Simulation summary

DFT (r2SCAN) predicts that MgCd3Se4 (P-4m2) has a calculated smallest direct gap of 1.469 eV.
HSE12s predicts that Sb₂STe₂ (R3̄m) has a calculated smallest direct gap of 0.401 eV.
HSE06+D3(BJ) gives C₉H₇P₃ (P1̄) (on the lattice of C9H7As3) a calculated smallest direct gap of 1.633 eV.
DFT (r2SCAN) gives Ga2Al3P5 (Cm) (-1.5% uniaxial strain along [100]) a calculated smallest direct gap of 2.465 eV.
hybrid DFT (HSE06) gives CdZn₄S₂Se₃ (Imm2) (-3% biaxial strain in the (100) plane) a calculated smallest direct gap of 2.315 eV, a hole mass (harmonic mean over directions) of 0.344 m_e, an energy relative to the unstrained cell of 15.42 meV/atom and a mean in-plane stress, positive in tension of -3.623 GPa.
HSE06+D3 gives LiAg2PCl6 (R3) (-2% biaxial strain in the (0001) plane) a calculated smallest direct gap of 4.416 eV, an energy relative to the unstrained cell of 1.492 meV/atom and a mean in-plane stress, positive in tension of -0.321 GPa.
SOGGA11 gives CsCu₂P (I4₁/amd) a calculated smallest direct gap of 1.015 eV.
DFT (PBEsol) predicts that SrMgS₂O₈ (R3̄) has a calculated smallest direct gap of 6.168 eV.
rVV10 predicts that tetrabromomethane (I4̄2m) (at 1 GPa) has a calculated smallest direct gap of 2.261 eV.
hybrid DFT (HSE06) predicts that Mg2Pb3Se3S2 (Imm2) has a calculated smallest direct gap of 1.426 eV.
DFT (PBEsol) gives BaSnF6 (Fm-3m) (+1.6% biaxial strain in the (111) plane, other dimensions held) a calculated smallest direct gap of 5.742 eV.
evGW0@PBEsol predicts that chalcopyrite CuBSe₂ (I4̄2d) has a calculated smallest direct gap of 2.122 eV and a median energy of the optical transitions of 5.527 eV.
r2SCAN+D3(BJ) predicts that As₆S₂Te₇ (C2/m) has a calculated smallest direct gap of 0.252 eV.
ωB97X predicts that C₂H₈BrN (C2/m) (on the lattice of C2H8IN) has a calculated smallest direct gap of 10.43 eV.
hybrid DFT (HSE06) gives Au5YS4 (P-1) a calculated smallest direct gap of 1.500 eV.
HSE06@PBE gives TlPbI3 (Cmcm) a calculated smallest direct gap of 2.770 eV. In the lab, it shows a band gap of 2.3 eV.
SCAN predicts that TiGeO4 (P-4m2) has a calculated smallest direct gap of 2.678 eV.
GW (G0W0@PBE) predicts that tetragonal BaCu₂S₂ (+1.5% uniaxial strain along [110]) has a calculated smallest direct gap of 0.895 eV. When unstrained BaCu2S2 (α, Pnma) is measured, the band gap is 2.3 eV.
DFT (LDA) predicts that elemental bromine (Cmce) has a calculated smallest direct gap of 1.245 eV.
hybrid DFT (HSE06) predicts that Mg₁₀N₄SeS₃ (P1) has a calculated smallest direct gap of 2.343 eV, a shear modulus (Hill average) of 45.28 GPa, a Young's modulus (Hill average) of 116.3 GPa, a Poisson's ratio (Hill average) of 0.284, a longitudinal speed of sound in a polycrystal of 7.192 km/s and a transverse speed of sound in a polycrystal of 3.951 km/s.
hybrid DFT (HSE06) predicts that MgCd₅S₅Se (P3m1) has a calculated smallest direct gap of 1.916 eV.
r2SCANh gives HfClI₃ (P6₃mc) (on the lattice of TiClI3) a calculated smallest direct gap of 3.978 eV.
hybrid DFT (HSE06) gives Li₂SrGeSe₄ (I4̄2m) (at 1 GPa) a calculated smallest direct gap of 2.237 eV and a median energy of the optical transitions of 6.657 eV.
SG4 predicts that C3H6CrN2O6 (P21/m) (-2.25% biaxial strain in the (001) plane) has a calculated smallest direct gap of 1.384 eV.
DFT (PBEsol) gives Lu3AlO6 (Cmc21) (+1.2% biaxial strain in the (100) plane) a calculated smallest direct gap of 3.967 eV.
hybrid DFT (HSE06) predicts that GeC₂O₄ (C2/c) has a calculated smallest direct gap of 4.005 eV.
HSE06+D3(BJ) gives C₄H₄As₈ (P2₁/c) a calculated smallest direct gap of 1.144 eV.
HSE06+D3(BJ) gives elemental nitrogen (Immm) a calculated smallest direct gap of 9.683 eV. When N2 (Pa-3) is measured, the optical gap is 8.5 eV (film, 6 K, VUV absorption).
GW (G0W0@r2SCAN) predicts that InGa₄Sb₅ (Imm2) has a calculated smallest direct gap of 0.743 eV.
HSEsol predicts that calcium thioaluminate (I422) (+1.6% uniaxial strain along [100]) has a calculated smallest direct gap of 4.668 eV. In experiments on unstrained CaAl2S4 (Fddd), the band gap is 4.63 eV (single crystal, 300 K, optical energy gap).
HSE06+D3(BJ) gives SbNSe (P2₁/c) (+1% biaxial strain in the (001) plane) a calculated smallest direct gap of 1.775 eV.
HSE12 gives Al₃GaO₄ (C2) (+2% biaxial strain in the (001) plane, other dimensions held) a calculated smallest direct gap of 4.082 eV and a median energy of the optical transitions of 8.451 eV.